Within GGA-PBEsol, CaPd5 [P6/mmm] (-1.6% biaxial strain in the (0001) plane) is found to have a length of lattice vector a of 5.173 Å, a c-axis lattice parameter of 4.436 Å, a crystallographic density D$_{x}$ of 9.241 g cm⁻³, an average nearest-neighbor distance of 2.682 Å, a shortest Ca–neighbor distance in the first coordination shell of 2.987 Å and a longest Ca–neighbour distance in the first coordination sphere of 3.407 Å. As measured, unstrained CaPd5 (P6/mmm) has a = 5.147, c = 4.224 Å (diffraction).